{"compound": "CsCl-type CoSi", "space_group": "Pm-3m", "method": "AM05", "remark": "without LO-TO splitting", "ω_max(Γ) [cm⁻¹]": 299, "expt.": "CoSi (P213): highest zone-centre phonon 420 cm⁻¹ (single crystal, infrared reflectivity)"}
{"compound": "CaO6V2", "space_group": "C2/m, #12", "method": "PBEsol", "remark": "without LO-TO splitting", "ω_max(Γ) [cm⁻¹]": 995, "expt.": "highest zone-centre phonon 958 cm⁻¹ (powder, Raman spectroscopy)"}
{"compound": "HgSnYb", "space_group": "P63mc, #186", "system": "+2% isotropic strain within the (0001) plane", "method": "r2SCAN", "remark": "without LO-TO splitting", "ω_max(Γ) [cm⁻¹]": 126}
{"compound": "AlGaSe3TeZn", "space_group": "P1, #1", "method": "r2SCAN", "remark": "without LO-TO splitting", "ω_max(Γ) [cm⁻¹]": 356}
{"compound": "BCl2F", "space_group": "Cmcm, #63", "system": "at 3 GPa", "method": "PET-OMat-S+D3(BJ) (machine-learned potential)", "remark": "without LO-TO splitting", "ω_max(Γ) [cm⁻¹]": 1223}
{"compound": "CCuNO", "space_group": "Cmcm, #63", "method": "r2SCAN+D3(BJ)", "remark": "without LO-TO splitting", "ω_max(Γ) [cm⁻¹]": 2158}
{"compound": "TiNb2", "space_group": "Cmcm", "method": "r2SCAN", "remark": "without LO-TO splitting", "ω_max(Γ) [cm⁻¹]": 213}
{"compound": "NaCl-type MgSe", "method": "PBEsol", "remark": "without LO-TO splitting", "ω_max(Γ) [cm⁻¹]": 190}
{"compound": "GaHfIrMg", "space_group": "F-43m, #216", "method": "PBEsol+D3(BJ)-ATM", "remark": "without LO-TO splitting", "ω_max(Γ) [cm⁻¹]": 317}
{"compound": "ordered CsNaSe0.5Te0.5", "space_group": "P4mm, #99", "method": "PBEsol", "remark": "without LO-TO splitting", "ω_max(Γ) [cm⁻¹]": 180}
{"compound": "Ca2In4NiPt", "space_group": "Amm2, #38", "method": "r2SCAN", "remark": "without LO-TO splitting", "ω_max(Γ) [cm⁻¹]": 195}
{"compound": "AuCuIn4", "space_group": "I422, #97", "method": "PBEsol", "remark": "without LO-TO splitting", "ω_max(Γ) [cm⁻¹]": 177}
{"compound": "Ba2TiPtO6", "space_group": "Fm-3m", "method": "r2SCAN", "remark": "without LO-TO splitting", "ω_max(Γ) [cm⁻¹]": 746}
{"compound": "AgBrI2Sr", "space_group": "C2, #5", "method": "r2SCAN", "remark": "without LO-TO splitting", "ω_max(Γ) [cm⁻¹]": 147}
{"compound": "CdSe", "space_group": "P42/mnm, #136", "system": "strained +1.2% in shear between [110] and [001]", "method": "r2SCAN", "remark": "without LO-TO splitting", "ω_max(Γ) [cm⁻¹]": 191}
{"compound": "CaPbSn2Te4", "space_group": "P2/m", "method": "PBEsol", "remark": "without LO-TO splitting", "ω_max(Γ) [cm⁻¹]": 168}